PET-OMat-S (machine-learned potential) gives K2NaScF6 (P4/mmm) (+0.8% biaxial strain in the (110) plane) a cell volume per atom of 16.3 Å³ per atom. In experiments on unstrained K2NaScF6 (Fm-3m), the volume is 15.20 Å³/atom (diffraction). MACE-MPA-0 (machine-learned potential) predicts that CrRh<sub>2</sub>O<sub>4</sub> (#227) has a C<sub>11</sub> of 109.8 GPa, a C<sub>12</sub> of 172.6 GPa and a C<sub>44</sub> of 4.55 GPa. HSE06@PBE gives tin carbide (#186) a calculated band-gap energy of 1.43 eV. MACE-MPA-0 (machine-learned potential) predicts that TaNbCN (#123) ((001) plane strained biaxially by -2.4%) has a cell volume per atom of 10.8 Å³ per atom. DFT (PBE) predicts that La<sub>2</sub>TiFeO<sub>6</sub> (#148) (+2% biaxial strain in (0001), no Poisson relaxation) has a magnetic moment per atom of 0.40 μB per atom. GFN1-xTB (tight binding) predicts that ordered W<sub>0.5</sub>Mo<sub>0.5</sub>Se<sub>2</sub> (#187) ((0001) plane strained biaxially by +2.4%) has a lowest zone-center optical phonon frequency (negative if imaginary) of 17.38 cm⁻¹. r²SCAN+D3(BJ) gives TaNbMo2S8 (Pm) (-1.2% uniaxial strain along [010]) a cell volume per atom of 18.4 Å³ per atom. PBE+rVV10L gives TiPtS<sub>4</sub> (#10) (at a pressure of 1.5 GPa) a calculated band-gap energy of 0.29 eV. r2SCAN meta-GGA predicts that BaCuP (#194) (-0.5% [0001] uniaxial strain) has a calculated band-gap energy of 0.00 eV. DFT-LDA gives ordered LiTa<sub>0.5</sub>Nb<sub>0.5</sub>O<sub>3</sub> (#25) (remark: doubtful: it includes the strain energy of another functional's geometry) a formation energy from the elements of -2.95 eV atom⁻¹. DFT (PBEsol) predicts that WMoN2 (P3m1) has a cell volume per atom of 11.6 Å³ per atom. PET-OMAD-S (machine-learned potential) gives Ga<sub>13</sub>Ge<sub>2</sub> (#166) (remark: without LO-TO splitting) a highest phonon wavenumber at q = 0 (without LO–TO splitting) of 291 cm⁻¹. DFT-LDA predicts that TiNbN<sub>2</sub> (#10) has a cell volume per atom of 9.7 Å³ per atom. LDA (VWN) predicts that SrMn<sub>2</sub>As<sub>2</sub> (#164) (remark: not the ground state) has a density of electronic states g(E) within roughly 0.2 eV on either side of the Fermi level of 0.780 states/eV per atom, a spin polarization near the Fermi level of 1.11 % and a max. atomic spin moment m<sub>s</sub> of 2.172 μ_B. In experiments on SrMn2As2 (trigonal CaAl2Si2-type, P-3m1), the ordered moment is 3.6 μB (for Mn, neutron diffraction). DFT-LDA gives TiS2 (P-3m1) (+3% biaxial strain in the (0001) plane) a cell volume per atom of 18.2 Å³ per atom. Measurements on unstrained TiS2 (P-3m1) find a volume of 19.14 Å³/atom (diffraction). DFT (PBEsol) predicts that SiGeN2O (P21) (+1% biaxial strain in the (100) plane) (remark: without LO-TO splitting) has a highest phonon wavenumber at q = 0 (without LO–TO splitting) of 981 cm⁻¹.